DFT results

[DFT (r2SCAN)] chalcopyrite cadmium tin diphosphide (space group I-42d, #122), silver substituting for cadmium, 1 in 8: lattice constant a = 5.896 Å, lattice constant c = 11.65 Å, mean distance from the doped site to its 4 nearest neighbours = 2.494 Å, change in volume per atom = -0.791 %
[DFT (r2SCAN)] GaN6Sc2Y3 (space group Cm, #8): lattice constant a = 14.50 Å, lattice constant b = 3.339 Å, lattice constant c = 6.741 Å
[DFT (r2SCAN)] plattnerite (plumbic oxide): lattice constant a = 4.991 Å, lattice constant c = 3.416 Å [lab value: a = 4.945 Å (β, rutile type)]
[DFT (r2SCAN)] LaPd (space group Pnma, #62), zirconium substituting for lanthanum, 6.25% Zr: lattice constant a = 7.391 Å, lattice constant b = 4.725 Å, lattice constant c = 5.749 Å, mean distance from the doped site to its 7 nearest neighbours = 2.894 Å, change in volume per atom = -1.764 %
[DFT (r2SCAN)] TaNbMoAl9 (space group Fmm2), Fe substituting for Al (next to 8 Al, 2 Nb and 2 Ta), 1 in 27: lattice constant a = 5.377 Å, lattice constant b = 8.494 Å, lattice constant c = 16.12 Å, mean distance from the doped site to its 12 nearest neighbours = 2.758 Å, change in volume per atom = -0.510 %
[hybrid DFT (HSE06)] orthorhombic perovskite lead(II) zirconate (space group Pbam, #55), phosphorus substituting for oxygen (site 5 of 5), 1 in 24: lattice constant a = 6.062 Å, lattice constant b = 12.07 Å, lattice constant c = 8.232 Å, mean distance from the doped site to its 3 nearest neighbours = 2.697 Å, change in volume per atom = 4.897 %
[DFT (r2SCAN)] L12 MnPt3: lattice constant a = 3.909 Å [lab value: a = 3.89 Å]
[DFT (r2SCAN)] AlGa2In4P7 (space group R3m, #160): lattice constant a = 4.039 Å, lattice constant c = 69.52 Å